EuAu3(CN)6·3H2O (P63/mcm): theory against experiment

Volume
- experiment: 13.95 Å³/atom (296 K, diffraction)
- calculated, r2SCAN+rVV10: 13.03 Å³/atom